{"formula": "Ba2LaRuO6", "sg": "R-3, No. 148", "measured": "Ba2LaRuO6 (P-1): ordered moment 1.96 μB (powder, for Ru, neutron diffraction)", "xc": "PBE0", "remark": "not the ground state", "largest spin moment on one atom [μB]": 1.892}
{"formula": "Li3RhO4", "sg": "Cmmm, No. 65", "case": "+2% biaxial strain in (010), no Poisson relaxation", "xc": "r²SCAN+D3(BJ)", "largest spin moment on one atom [μB]": 0.935, "energy relative to the unstrained cell [meV/atom]": 5.090, "mean in-plane stress, positive in tension [GPa]": 4.496}
{"formula": "DyMn2O6", "sg": "P-31m, No. 162", "xc": "PBEsol+SOC", "largest spin moment on one atom [μB]": 4.847, "largest orbital moment on one atom, in size [μB]": 2.129}
{"formula": "MoTlOCl4", "sg": "C2", "xc": "rVV10", "largest spin moment on one atom [μB]": 0.457}
{"formula": "FrIrF6", "sg": "R-3, No. 148", "xc": "DFT-HSE06", "largest spin moment on one atom [μB]": 1.130}
{"formula": "LuCoF6", "sg": "R-3, No. 148", "xc": "DFT-r2SCAN", "largest spin moment on one atom [μB]": 3.221}
{"formula": "Ba2ScRuO6", "sg": "Fm-3m", "measured": "ordered moment 2.04 μB (for Ru, 3 K, neutron powder diffraction)", "xc": "DFT-HSE06", "remark": "not the ground state; doubtful: differences from other cells or methods may come from unequal k-meshes, smearings or other settings", "largest spin moment on one atom [μB]": 1.629}
{"formula": "gadolinium disilicate", "sg": "C2/m, No. 12", "case": "-0.75% (100) biaxial strain", "xc": "mTASK", "largest spin moment on one atom [μB]": 6.772}
{"formula": "Li3UO4", "sg": "I4/mmm, No. 139", "case": "+3% [100] uniaxial strain, lateral dimensions fixed", "xc": "DFT-HSE06", "largest spin moment on one atom [μB]": 1.076}
{"formula": "Cu2CoHfSe4", "sg": "I-42m", "xc": "DFT-HSE06", "largest spin moment on one atom [μB]": 2.479}
{"formula": "rhombohedral BiFeO3", "sg": "R3c", "case": "+2% biaxial strain in the (10-10) plane", "measured": "BiFeO3 (R3c): ordered moment 3.9 μB (for Fe, give or take 0.2, including the spin that spreads onto neighbouring oxygen, at 5 K, by inelastic neutron scattering, on a single crystal)", "xc": "r²SCAN+rVV10", "largest spin moment on one atom [μB]": 3.877, "energy relative to the unstrained cell [meV/atom]": 4.235, "mean in-plane stress, positive in tension [GPa]": 2.688}
{"formula": "Ag2MnSnSe4", "sg": "I-42m, No. 121", "case": "keeping the Ag2CdSnSe4 lattice", "xc": "HISS", "largest spin moment on one atom [μB]": 4.639}
{"formula": "defect chalcopyrite manganese selenogallate", "case": "-2.4% (001) biaxial strain", "measured": "unstrained MnGa2Se4 (I-4): ordered moment 4.8 μB (for Mn, neutron powder diffraction at 4.2 and 3 K)", "xc": "DFT-r2SCAN", "largest spin moment on one atom [μB]": 4.407, "energy relative to the unstrained cell [meV/atom]": 4.437, "mean in-plane stress, positive in tension [GPa]": -1.221}
{"formula": "vanadium digermanide", "sg": "P6222, No. 180", "case": "keeping the TiGe2 lattice", "xc": "PBEsol+SOC", "remark": "doubtful", "largest spin moment on one atom [μB]": 0.156}
{"formula": "manganese(II) tantalate", "sg": "C2/m, No. 12", "xc": "r²SCAN+rVV10", "largest spin moment on one atom [μB]": 4.328}
{"formula": "GdBr2I", "sg": "Cmcm, No. 63", "xc": "MVS", "largest spin moment on one atom [μB]": 6.767}
{"formula": "Ba2FeSbO6", "sg": "Fm-3m, No. 225", "xc": "LDA+U", "remark": "not the ground state", "largest spin moment on one atom [μB]": 4.156}
{"formula": "gadolinium oxide fluoride", "sg": "P4/nmm, No. 129", "xc": "DFT-HSE06", "largest spin moment on one atom [μB]": 6.935}
{"formula": "nickel monoxide", "sg": "R-3m, No. 166", "measured": "ordered moment 1.8 μB (NaCl type, rhombohedrally distorted, for Ni)", "xc": "DD-PBE0", "largest spin moment on one atom [μB]": 1.423}
{"formula": "Ni2SnPbO6", "sg": "R3, No. 146", "xc": "rev-vdW-DF2+U", "largest spin moment on one atom [μB]": 1.758}
{"formula": "Na2MnSnS4", "sg": "I-4, No. 82", "case": "+2% (001) biaxial strain", "xc": "SCAN+rVV10", "largest spin moment on one atom [μB]": 4.376}
{"formula": "NaTbO2", "sg": "I41/amd, No. 141", "xc": "LDA+U", "largest spin moment on one atom [μB]": 5.875}
{"formula": "YRuO3", "sg": "Pnma", "case": "+2.4% biaxial strain in the (010) plane, other dimensions held", "measured": "unstrained YRuO3 (Pnma): ordered moment 0.33 μB (for Ru, 1.7 K, neutron powder diffraction)", "xc": "DFT-HSE06", "largest spin moment on one atom [μB]": 0.709, "energy relative to the unstrained cell [meV/atom]": 19.94, "mean in-plane stress, positive in tension [GPa]": 11.07}
{"formula": "Sr3FeNb2O9", "sg": "P-3m1, No. 164", "xc": "DFT-HSE06", "largest spin moment on one atom [μB]": 3.704}